[HSE06] FrAlPo₂ in C2/c, (100) surface, 11.2 Å film: calculated bandgap = 1.93 eV
[HSE06+D3] Sr2SeBr2 in R-3m, sheet, 1 layer: calculated bandgap = 4.47 eV
[HSE06@PBE] NaMgSb in P4/nmm, (100) surface, 11.5 Å film: calculated bandgap = 1.43 eV
[HSEsol] gallium(III) nitride, (110) thin film, about 8 Å thick, with Sc for the outermost Ga: calculated bandgap = 1.53 eV
[r²SCAN] LiZrRhPb in F-43m, (110) surface, 6.9 Å film: calculated bandgap = 0.00 eV
[PBEsol] YAgSe₂ in P-42₁m, (100) surface, 13.2 Å film: calculated bandgap = 1.25 eV
[HSEsol] Zn₂Cd₂S₃Se in Pmm2: calculated bandgap = 2.22 eV
[DD-RSH-CAM] Y₃As₂PO₁₂ in C222: calculated bandgap = 8.88 eV
[HSE03] Ti₃CuZn₂ in P4/mmm, (110) surface, 3.9 Å film: calculated bandgap = 0.00 eV
[HSE06] BaIn2O4 in Fd-3m: calculated bandgap = 3.06 eV; vs measured: BaIn2O4 (monoclinic, P21/c): band gap 2.8 eV (powder, diffuse reflectance)
[HSE06] HfZrCSi, (110) thin film, about 12 Å thick (on the ordered crystal's own axes), with Al for the outermost Si: calculated bandgap = 0.00 eV
[HSE06] BaBiLiSSe₂ in Cmcm: calculated bandgap = 1.95 eV
[optPBE-vdW] Sc₆Al₂O in Fm-3m, (111) surface, 20.2 Å film: calculated bandgap = 0.00 eV
[mBEEF] ordered MoSe₁.₇₅S₀.₂₅ in R3m, nanosheet, 2 layers: calculated bandgap = 1.48 eV
[r²SCAN] Ca₂BeN₂ in I4/mmm: calculated bandgap = 1.45 eV
[MS2] ScWN3 in P21/m: calculated bandgap = 1.80 eV
[r²SCAN] Ir4Al in I4/m: calculated bandgap = 0.00 eV
[HSE06] BaMgSnAs₂ in Cmc2₁: calculated bandgap = 0.00 eV
[HSE06] rhombohedral lanthanum oxyfluoride: calculated bandgap = 5.93 eV
[HSE06] Zr₂Ti₂C₃ in C2/m, (001) surface, 15.8 Å film: calculated bandgap = 0.00 eV
[HSE06] Mn₃Ga₄ in R-3m, (0001) surface, 13.0 Å film: calculated bandgap = 0.00 eV
[HSE06] Pt₇SnSb₂ in I4/mmm, (100) surface, 5.9 Å film: calculated bandgap = 0.00 eV
[HISS+SOC] GaAl2P3 in Cmc21: calculated bandgap = 2.77 eV
[PBEsol] Al5P3As2 in Cm, (010) surface, 3.9 Å film: calculated bandgap = 2.03 eV